Simulation summary

According to HISS, K3Ag3SbAs (R3m) has an optical absorption threshold at 10 per micron of 2.380 eV, a reflectance at 589 nm of 30.62 %, a real refractive index (589 nm) of 3.468, an optical constant k at λ = 589 nm of 0.179, a real refractive index (193 nm) of 0.949 and an optical constant k at λ = 193 nm of 1.382.

According to r2SCAN-L, W2AlInO8 (Cm) has an optical absorption threshold at 10 per micron of 2.899 eV, a reflectance at 589 nm of 22.64 %, a real refractive index (589 nm) of 2.815, an optical constant k at λ = 589 nm of 0.040, a real refractive index (193 nm) of 1.790 and an optical constant k at λ = 193 nm of 0.761.

At the r²SCAN level, AgNaIn$_2$Te$_4$ (I$\bar{4}$2m, tetragonal) shows an optical absorption threshold at 10 per micron of 1.905 eV, a reflectance at 589 nm of 25.86 %, a real refractive index (589 nm) of 2.947, an optical constant k at λ = 589 nm of 0.565, a real refractive index (193 nm) of 1.403 and an optical constant k at λ = 193 nm of 2.115.

At the HSE level, LiAgCrO$_4$ (I$\bar{4}$, tetragonal) (+3.6% strain along the [001] axis, no transverse cell relaxation) shows an optical absorption threshold at 10 per micron of 3.575 eV, a reflectance at 589 nm of 10.88 %, a real refractive index (589 nm) of 1.984, an optical constant k at λ = 589 nm of 0.000, a real refractive index (193 nm) of 1.953 and an optical constant k at λ = 193 nm of 0.723.

According to GGA-PBEsol, MgK$_2$SiTeSe$_3$ (Cm, monoclinic) has an optical absorption threshold at 10 per micron of 3.030 eV, a reflectance at 589 nm of 21.44 %, a real refractive index (589 nm) of 2.725, an optical constant k at λ = 589 nm of 0.000, a real refractive index (193 nm) of 1.974 and an optical constant k at λ = 193 nm of 2.135.

At the GGA-PBEsol level, Cu2BiAlSe4 (I-42m) shows an optical absorption threshold at 10 per micron of 1.445 eV, a reflectance at 589 nm of 38.01 %, a real refractive index (589 nm) of 3.581, an optical constant k at λ = 589 nm of 1.456, a real refractive index (193 nm) of 1.697 and an optical constant k at λ = 193 nm of 1.980.

According to mTASK, Ca$_4$Al$_2$Ge$_2$AsP (Pm, monoclinic) (lattice parameters set to Sr$_4$Al$_2$Ge$_2$AsP values) has an optical absorption threshold at 10 per micron of 1.517 eV, a reflectance at 589 nm of 24.71 %, a real refractive index (589 nm) of 2.770, a real refractive index (193 nm) of 1.657 and an optical constant k at λ = 193 nm of 1.932.

According to AK13, gamma-Ge3N4 (Fd-3m) (-2.4% biaxial strain in the (110) plane) has an optical absorption threshold at 10 per micron of 4.791 eV, a reflectance at 589 nm of 17.15 %, a real refractive index (589 nm) of 2.414, an optical constant k at λ = 589 nm of 0.000, a real refractive index (193 nm) of 2.993 and an optical constant k at λ = 193 nm of 0.697. Experimentally, unstrained Ge3N4 (Fd-3m) has a refractive index of 2.4 (Brillouin scattering combined with laser ultrasonics).

According to HSE, Cu2CdSiTe4 (Aem2) has an optical absorption threshold at 10 per micron of 2.097 eV, a reflectance at 589 nm of 31.37 %, a real refractive index (589 nm) of 3.474, an optical constant k at λ = 589 nm of 0.481, a real refractive index (193 nm) of 1.873 and an optical constant k at λ = 193 nm of 2.145.

At the r²SCAN level, Be$_8$CoIrAl$_2$ (P$\bar{4}$m2, tetragonal) (at p = 3 GPa) shows an optical absorption threshold at 10 per micron of 1.098 eV, a reflectance at 589 nm of 47.81 %, a real refractive index (589 nm) of 4.757, an optical constant k at λ = 589 nm of 1.822, a real refractive index (193 nm) of 2.091 and an optical constant k at λ = 193 nm of 2.590.

At the rSCAN level, As$_4$GeS$_8$ (F$\bar{4}$3m, cubic) (at p = 1.5 GPa) shows an optical absorption threshold at 10 per micron of 1.873 eV, a reflectance at 589 nm of 38.35 %, a real refractive index (589 nm) of 4.111, an optical constant k at λ = 589 nm of 0.743, a real refractive index (193 nm) of 1.643 and an optical constant k at λ = 193 nm of 2.184.

At the RS-DDH level, Mg2TeO5 (Cmcm) shows an optical absorption threshold at 10 per micron of 6.538 eV, a reflectance at 589 nm of 6.326 %, a real refractive index (589 nm) of 1.672, an optical constant k at λ = 589 nm of 0.000, a real refractive index (193 nm) of 2.043 and an optical constant k at λ = 193 nm of 0.096.

According to GGA-PBEsol, Sc$_3$FeO$_6$ (Cmc2$_1$, orthorhombic) (remark: not the ground state) has an optical absorption threshold at 10 per micron of 2.793 eV, a reflectance at 589 nm of 21.20 %, a real refractive index (589 nm) of 2.707, an optical constant k at λ = 589 nm of 0.009, a real refractive index (193 nm) of 2.521 and an optical constant k at λ = 193 nm of 1.203.

According to M06, K$_2$LiScBr$_6$ (I4/m, tetragonal) has an optical absorption threshold at 10 per micron of 5.262 eV, a reflectance at 589 nm of 8.200 %, a real refractive index (589 nm) of 1.802, an optical constant k at λ = 589 nm of 0.000, a real refractive index (193 nm) of 2.027 and an optical constant k at λ = 193 nm of 0.400.

At the r2SCAN0 level, MgPb$_3$S$_2$SeTe (I4mm, tetragonal) (-0.8% strain applied along the [110] axis) shows an optical absorption threshold at 10 per micron of 2.834 eV, a reflectance at 589 nm of 31.00 %, a real refractive index (589 nm) of 3.512, an optical constant k at λ = 589 nm of 0.000, a real refractive index (193 nm) of 1.511 and an optical constant k at λ = 193 nm of 2.216.

At the vdW-DF2 level, SrGeP$_2$O$_8$ (C2/m, monoclinic) (biaxial ε$_∥$ = +2.4%, (001) plane) shows an optical absorption threshold at 10 per micron of 4.041 eV, a reflectance at 589 nm of 8.516 %, a real refractive index (589 nm) of 1.824, an optical constant k at λ = 589 nm of 0.000, a real refractive index (193 nm) of 1.899 and an optical constant k at λ = 193 nm of 0.194.

At the DD-r2SCANH level, Ca$_3$Al$_3$Sn$_2$VO$_{14}$ (P321, trigonal) shows an optical absorption threshold at 10 per micron of 4.554 eV, a reflectance at 589 nm of 9.549 %, a real refractive index (589 nm) of 1.894, an optical constant k at λ = 589 nm of 0.000, a real refractive index (193 nm) of 2.083 and an optical constant k at λ = 193 nm of 0.357.

At the LAK level, Pb6S2SeTe3 (C2/m) shows an optical absorption threshold at 10 per micron of 1.871 eV, a reflectance at 589 nm of 52.41 %, a real refractive index (589 nm) of 6.010, an optical constant k at λ = 589 nm of 1.173, a real refractive index (193 nm) of 0.782 and an optical constant k at λ = 193 nm of 1.149.

According to HISS, Kr (krypton) (Fm$\bar{3}$m, cubic) (at p = 8 GPa) has an optical absorption threshold at 10 per micron of 10.68 eV, a reflectance at 589 nm of 5.661 %, a real refractive index (589 nm) of 1.624, an optical constant k at λ = 589 nm of 0.000, a real refractive index (193 nm) of 1.734 and an optical constant k at λ = 193 nm of 0.000. Measurements on Kr (solid, Fm-3m) at ambient pressure find a refractive index of 1.367 (at 589 nm, 67 K).

At the r2SCAN+D3(BJ) level, CS$_2$ (carbon disulphide) (Cmce, orthorhombic) (at p = 0.5 GPa) shows an optical absorption threshold at 10 per micron of 3.277 eV, a reflectance at 589 nm of 18.30 %, a real refractive index (589 nm) of 2.495, an optical constant k at λ = 589 nm of 0.000, a real refractive index (193 nm) of 1.242 and an optical constant k at λ = 193 nm of 0.073.

According to r2SCAN+rVV10, SrAsH (R3m, rhombohedral) (biaxial ε$_∥$ = +0.75%, (0001) plane) has an optical absorption threshold at 10 per micron of 2.167 eV, a reflectance at 589 nm of 29.36 %, a real refractive index (589 nm) of 3.326, an optical constant k at λ = 589 nm of 0.348, a real refractive index (193 nm) of 1.881 and an optical constant k at λ = 193 nm of 1.914.

According to HSE, Hg$_3$ZnS$_3$Te (Pm, monoclinic) has an optical absorption threshold at 10 per micron of 2.642 eV, a reflectance at 589 nm of 22.34 %, a real refractive index (589 nm) of 2.755, an optical constant k at λ = 589 nm of 0.298, a real refractive index (193 nm) of 2.294 and an optical constant k at λ = 193 nm of 1.122.

According to HSE, SrMg$_3$Ge$_8$O$_{20}$ (Pm, monoclinic) has an optical absorption threshold at 10 per micron of 5.957 eV, a reflectance at 589 nm of 8.631 %, a real refractive index (589 nm) of 1.832, an optical constant k at λ = 589 nm of 0.000, a real refractive index (193 nm) of 2.133 and an optical constant k at λ = 193 nm of 0.236.

According to TPSSh, Ga$_3$AlSe$_3$S (P3m1, trigonal) (at p = 4.5 GPa) has an optical absorption threshold at 10 per micron of 3.440 eV, a reflectance at 589 nm of 23.85 %, a real refractive index (589 nm) of 2.909, an optical constant k at λ = 589 nm of 0.001, a real refractive index (193 nm) of 2.407 and an optical constant k at λ = 193 nm of 2.515.

At the TASK level, As$_4$PbS$_8$ (F$\bar{4}$3m, cubic) (at p = 4.5 GPa) (remark: doubtful: so small a gap may close between the k-points) shows an optical absorption threshold at 10 per micron of 1.336 eV, a reflectance at 589 nm of 30.36 %, a real refractive index (589 nm) of 3.404, an optical constant k at λ = 589 nm of 0.396, a real refractive index (193 nm) of 1.413 and an optical constant k at λ = 193 nm of 2.241.

At the r²SCAN level, Sn4PbMgSe6 (C2/m) shows an optical absorption threshold at 10 per micron of 1.349 eV, a reflectance at 589 nm of 52.51 %, a real refractive index (589 nm) of 4.931, an optical constant k at λ = 589 nm of 2.521, a real refractive index (193 nm) of 1.123 and an optical constant k at λ = 193 nm of 1.505.

According to GGA-PBEsol, Sr2HfPtO6 (Fm-3m) (at 10 GPa) has an optical absorption threshold at 10 per micron of 4.419 eV, a reflectance at 589 nm of 15.95 %, a real refractive index (589 nm) of 2.330 and an optical constant k at λ = 589 nm of 0.000.

At the OFR2 level, InSbSSe2 (P3m1) shows an optical absorption threshold at 10 per micron of 1.627 eV, a reflectance at 589 nm of 45.69 %, a real refractive index (589 nm) of 3.972, an optical constant k at λ = 589 nm of 2.129, a real refractive index (193 nm) of 1.298 and an optical constant k at λ = 193 nm of 1.612.

According to HSE, BaCaAl$_4$O$_8$ (Pm, monoclinic) (biaxial ε$_∥$ = -2.25%, (100) plane) has an optical absorption threshold at 10 per micron of 7.177 eV, a reflectance at 589 nm of 7.336 %, a real refractive index (589 nm) of 1.743, an optical constant k at λ = 589 nm of 0.000, a real refractive index (193 nm) of 1.993 and an optical constant k at λ = 193 nm of 0.022.

According to mBJ, Sr$_4$Zr$_3$O$_{10}$ (I4/mmm, tetragonal) has an optical absorption threshold at 10 per micron of 5.186 eV, a reflectance at 589 nm of 10.40 %, a real refractive index (589 nm) of 1.952, an optical constant k at λ = 589 nm of 0.000, a real refractive index (193 nm) of 2.507 and an optical constant k at λ = 193 nm of 0.800.

At the GGA-PBEsol level, cubic K3ScF6 (Fm-3m) shows an optical absorption threshold at 10 per micron of 7.454 eV, a reflectance at 589 nm of 3.616 %, a real refractive index (589 nm) of 1.470, an optical constant k at λ = 589 nm of 0.000, a real refractive index (193 nm) of 1.703 and an optical constant k at λ = 193 nm of 0.012.

According to DSH, SeO2 (Pmc21) (-1% biaxial strain in the (010) plane) has an optical absorption threshold at 10 per micron of 6.917 eV, a reflectance at 589 nm of 9.984 %, a real refractive index (589 nm) of 1.924, an optical constant k at λ = 589 nm of 0.000, a real refractive index (193 nm) of 2.489 and an optical constant k at λ = 193 nm of 0.000. As measured, unstrained SeO2 (P42/mbc) has a refractive index of 1.76 (at 589 nm).